Computed values

hexagonal VSi2, +1% biaxial strain parallel to (11-20) | optB88-vdW | theoretical electronic band gap: 0.00 eV [measured: unstrained VSi2 (P6222): band gap 0 eV (a metal, no gap)]
GaIn5P4Sb2 (#25) | BEEF-vdW | formation enthalpy: -0.15 eV per atom
C4H5BrN2O (#2), at p = 1 GPa | r2SCAN+D4 | average volume per atom: 10.2 A^3/atom [measured: C4H5BrN2O (P-1) at ambient pressure: volume 11.53 Å³/atom (293 K, diffraction)]
Mn8O (Fm-3m) | DFT-PBEsol (remark: doubtful) | elastic modulus C44: 170.5 GPa | largest local magnetic moment (spin contribution): 2.040 Bohr magnetons | Hill-averaged Poisson ratio: 0.244 | polycrystalline longitudinal sound velocity: 7.106 km/s | transverse wave speed c_T in a polycrystalline solid: 4.134 km/s | θ_D from the mean sound velocity: 631.3 K
Cd2OSe (I-42d), at 8 GPa | DFT-PBEsol | theoretical electronic band gap: 0.00 eV
C9Fe3O9Te2 (#2), at p = 0.5 GPa | r2SCAN+rVV10 (remark: doubtful) | harmonic mean of the directional hole effective masses: 3.769 m₀
CsRb2MnO4 (I-42m), at 1.5 GPa | DFT-HSE06 | total magnetic moment per atom: 0.25 Bohr magnetons per atom
Mo3NbSSe7 (#156), +0.8% biaxial strain parallel to (0001) | r2SCAN+rVV10 | average volume per atom: 20.9 A^3/atom